First-principles data

According to HSE12s+SOC, barium silver silicide (BaAg2Si2) (No. 139) has a calculated band gap E_g of 0.00 eV.
According to optB88-vdW, SiO2 (No. 182) has a calculated band gap E_g of 6.15 eV. In experiments on SiO2 (phase not stated), the band gap is 9.0 eV (300 K).
At the r2SCAN+D3(BJ) level, AgCuAsO4 (I-4) (+1.5% shear strain between [100] and [001]) shows a calculated band gap E_g of 0.49 eV.
At the HSE level, silver tin antimonide (Ag4SnSb) (No. 123) (+1.5% equibiaxial strain in (110), other strain components zero) shows a calculated band gap E_g of 0.00 eV.
At the DFT-LDA level, Nb2Ni intermetallic (No. 140) (under biaxial strain of +0.8% in the (100) plane) shows a calculated band gap E_g of 0.00 eV.
According to HISS, Ba4AsBiO (I4mm) has a calculated band gap E_g of 1.32 eV.
At the DD-PBE0 level, Hg2AsI2 (No. 2) shows a calculated band gap E_g of 2.25 eV.
At the GW (G0W0 from HSE06) level, CaSbO2Cl (P21/m) shows a calculated band gap E_g of 5.44 eV.
According to HSE, cadmium mercury telluride (Cd3HgTe4) (No. 160) (at 0.5 GPa) has a calculated band gap E_g of 0.95 eV. When Cd0.75Hg0.25Te (alloy, F-43m) is measured, the optical gap is 1.03 eV (film, electrodeposited, annealed at 300 C, optical absorption).
At the LAK level, barium iridium rhodium oxide (BaIrRhO6) (No. 149) shows a calculated band gap E_g of 0.00 eV.
According to HSEsol, L12 CrPd3 (remark: not the ground state) has a calculated band gap E_g of 0.00 eV.
At the r²SCAN level, TiSiC2 (No. 186) (under biaxial strain of -3% in the (10-10) plane) shows a calculated band gap E_g of 1.17 eV.
At the GGA-PBEsol level, CuPt-ordered Ga2AsP shows a calculated band gap E_g of 0.95 eV. In experiments on Ga2AsP (alloy, F-43m), the band gap is 2.0 eV (300 K).
According to r²SCAN, CsRbGeCl4 (I4mm) (-1% uniaxial strain along [110]) has a calculated band gap E_g of 1.72 eV.
At the HSE level, Si5C (P-6m2) shows a calculated band gap E_g of 0.00 eV.
According to HSE, La6As2SbBi3 (No. 12) (at 3 GPa) has a calculated band gap E_g of 0.00 eV.
At the SCAN level, Si6CSn2Ge3 (No. 5) (under biaxial strain of -0.8% in the (001) plane) (remark: doubtful: the gap is so narrow that the bands may be crossed or inverted) shows a calculated band gap E_g of 0.10 eV.
At the rev-vdW-DF2 level, MoPtAl2 intermetallic (No. 123) (under biaxial strain of -2% in the (001) plane) shows a calculated band gap E_g of 0.00 eV.
At the PBEsol+SOC level, B3P2Sb (No. 156) (under biaxial strain of -1% in the (0001) plane) shows a calculated band gap E_g of 0.00 eV.
At the DSH+SOC level, strontium aluminum niobium oxide (Sr2AlNbO6) (No. 87) shows a calculated band gap E_g of 5.79 eV.
At the HSE level, Cs4KNaAt6 (No. 12) shows a calculated band gap E_g of 3.77 eV.
According to TASK, wolframite-type GaTaO4 (under biaxial strain of +1.2% in the (001) plane) has a calculated band gap E_g of 4.78 eV. When unstrained GaTaO4 (P2/c) is measured, the band gap is 4.61 eV (powder, diffuse reflectance).
According to HSE, magnesium zinc nitride (MgZn2N2) (No. 164) (under biaxial strain of -1% in the (0001) plane) has a calculated band gap E_g of 1.44 eV.
According to HSE12, Cs3ClBr2 (No. 71) has a calculated band gap E_g of 5.89 eV.
According to HSE, Rb2TiF4Cl2 (C2/m) has a calculated band gap E_g of 4.98 eV.
According to HSE, Cd4ZnS2Te3 (No. 160) has a calculated band gap E_g of 0.98 eV.
According to HSE, SnGe5S2Te4 (No. 8) (+2% strain along the [100] axis, no transverse cell relaxation) has a calculated band gap E_g of 0.65 eV.
At the r2SCAN+rVV10 level, calcium lead tungsten oxide (Ca2PbWO6) (No. 12) shows a calculated band gap E_g of 1.76 eV.
According to HSE, In2S3 (R-3c) (at 4 GPa) has a calculated band gap E_g of 1.81 eV. In experiments on In2S3 (beta, tetragonal, I41/amd) at ambient pressure, the band gap is 2.0 eV (single crystal, optical absorption).
According to WC, zirconium gallium antimonide (Zr2GaSb3) (No. 115) has a calculated band gap E_g of 0.00 eV.
According to evGW@r2SCAN, magnesium selenide (MgSe) (No. 136) (under biaxial strain of -0.8% in the (100) plane) has a calculated band gap E_g of 4.94 eV. Experimentally, unstrained MgSe (zinc blende, F-43m) has a band gap of 4.05 eV (300 K).
According to r²SCAN, scandium gallium aluminum nitride (Sc2GaAlN4) (No. 123) (at 5 GPa) has a calculated band gap E_g of 0.91 eV.